Calculated properties

GaGeTe₃ [P3̄1m, No. 162]; SCAN+rVV10; volume 29.9 Å³ per atom
Ge₂Si [C2, No. 5]; DFT-HSE06; volume 19.8 Å³ per atom
GaSb [R-3m]; DFT-r2SCAN; volume 29.1 Å³ per atom
SnCr₄S₈ [F4̄3m, No. 216]; DFT-PBEsol; volume 19.2 Å³ per atom
PbCa₄Te₅ [I4/mmm, No. 139]; DFT-PBEsol; volume 31.7 Å³ per atom
Pt₆Co₅Mo [Immm, No. 71]; DFT-PBEsol; volume 13.2 Å³ per atom
Al₂CaPo₄ [I422, No. 97]; DFT-PBEsol; volume 32.7 Å³ per atom
HfGeO₄ [P4/nbm, No. 125]; DFT (LDA); volume 9.9 Å³ per atom [experimental value: HfGeO4 (I41/a): volume 10.34 Å³/atom (diffraction)]
delta-Al₃Pd₂; DFT-PBEsol; volume 15.8 Å³ per atom
SnAl₂Sr₃Ge [Imm2, No. 44]; r2SCAN+D3(BJ)-ATM; volume 29.7 Å³ per atom
Ge₂Se₃ [C2/m, No. 12]; rev-vdW-DF2; volume 22.3 Å³ per atom
InAlSc₄Si₄ [P4/m, No. 83]; SCAN+rVV10; volume 17.8 Å³ per atom
InAuPd₃ [Cmcm, No. 63]; PET-OMat-S (machine-learned potential); volume 17.3 Å³ per atom
Ta2V2Si4As3P [I4mm]; GAM; volume 14.0 Å³ per atom
Pd₇Mn₃ [C2/m, No. 12]; MACE-MPA-0 (machine-learned potential) (remark: not the ground state); volume 15.4 Å³ per atom
hcp Ba [P6₃/mmc, No. 194]; r2SCAN+D3(BJ); volume 63.6 Å³ per atom [experimental value: Ba (Im-3m): volume 63.44 Å³/atom (300 K, diffraction)]